{"compound": "Al2 La1 O6 Y1", "space_group": "R32", "system": "(0001) in-plane biaxial strain of -0.5%", "method": "DFT (PBE)", "V/N [A^3/atom]": 10.7}
{"compound": "cubic Sr2MgWO6", "system": "at p = 2 GPa", "method": "MACE-MPA-0 (machine-learned potential)", "V/N [A^3/atom]": 12.8}
{"compound": "Hf1 Mo1 Si4 Ti2", "space_group": "Pmm2", "system": "at p = 6 GPa", "method": "DFT (PBE)", "V/N [A^3/atom]": 14.8}
{"compound": "Ba1 Hf2 O6 Pb1", "space_group": "P4/mmm", "system": "at p = 5 GPa", "method": "DFT (PBE)", "V/N [A^3/atom]": 14.1}
{"compound": "Ag1 Li3", "space_group": "Fm-3m", "method": "PET-MAD-S 1.6 (machine-learned potential)", "V/N [A^3/atom]": 16.5}
{"compound": "S5 Se1 Sn3", "space_group": "P3m1", "method": "DFT-LDA", "V/N [A^3/atom]": 21.9}
{"compound": "FePO4", "space_group": "Cmcm", "method": "DFT (PBEsol)", "V/N [A^3/atom]": 10.8, "measured": "FePO4 (P3121): volume = 13.94 Å³/atom (diffraction)"}
{"compound": "K2PbO3", "space_group": "Cmc21", "method": "vdW-DF-cx", "V/N [A^3/atom]": 18.7, "measured": "K2PbO3 (P63/mcm): volume = 15.87 Å³/atom (diffraction)"}
{"compound": "MnFeGe", "space_group": "P63/mmc", "system": "-1% biaxial strain in the (0001) plane", "method": "DFT-LDA", "V/N [A^3/atom]": 11.2}
{"compound": "Al1 C1 Nb1 Ti1", "space_group": "P-3m1", "system": "+2.4% [1-100] uniaxial strain", "method": "DFT (PBEsol)", "V/N [A^3/atom]": 14.3}
{"compound": "cubic perovskite SrTiO3", "system": "-2% [001] uniaxial strain", "method": "rigid-ion Morse (force field)", "V/N [A^3/atom]": 12.0, "measured": "unstrained SrTiO3 (Pm-3m): volume = 11.85 Å³/atom (diffraction)"}
{"compound": "TaNbCo6", "space_group": "P4/mmm", "system": "at 16 GPa", "method": "DFT (PBE)", "V/N [A^3/atom]": 11.4}
{"compound": "As1 Mg1 Na1", "space_group": "P4/nmm", "system": "at p = 2 GPa", "method": "DFT (PBE)", "V/N [A^3/atom]": 22.5, "measured": "As1 Mg1 Na1 (P4/nmm) at ambient pressure: volume = 23.26 Å³/atom (diffraction)"}
{"compound": "In1 Na3", "space_group": "I4/mmm", "method": "DFT (PBE)", "V/N [A^3/atom]": 30.2}
{"compound": "HfTiN2", "space_group": "P4/nmm", "method": "MACE-MPA-0 (machine-learned potential)", "V/N [A^3/atom]": 10.8}
{"compound": "PtNiAl3", "space_group": "P3m1", "method": "DFT-LDA", "V/N [A^3/atom]": 14.4}
{"compound": "HfCoGe2Si2", "space_group": "R3m", "method": "MACE-MPA-0 (machine-learned potential)", "V/N [A^3/atom]": 16.2}
{"compound": "Al1 Cu1 Ru1", "space_group": "F-43m", "method": "RPBE", "V/N [A^3/atom]": 15.5}
{"compound": "SiZrN2", "space_group": "P4/mmm", "method": "PET-OMAD-S (machine-learned potential)", "V/N [A^3/atom]": 11.1}
{"compound": "Al1 Ga2 N3", "space_group": "Cm", "system": "(100) in-plane biaxial strain of -3%", "method": "PET-OMAD-S (machine-learned potential)", "V/N [A^3/atom]": 10.7}
{"compound": "N2 Ti1 W1", "space_group": "Pmm2", "method": "DFT (PBEsol)", "V/N [A^3/atom]": 9.7}
{"compound": "ordered Sc0.5In0.5N", "space_group": "C2/m", "system": "(001) in-plane biaxial strain of +3%", "method": "PET-MAD-S 1.6+D3(BJ) (machine-learned potential)", "V/N [A^3/atom]": 12.3}
{"compound": "Fe2Co3Mn3", "space_group": "R-3m", "method": "DFT (PBEsol)", "V/N [A^3/atom]": 10.8}
{"compound": "Al1 Hf1", "space_group": "P-6m2", "system": "+1% [1-100] uniaxial strain", "method": "vdW-DF-cx", "V/N [A^3/atom]": 19.3}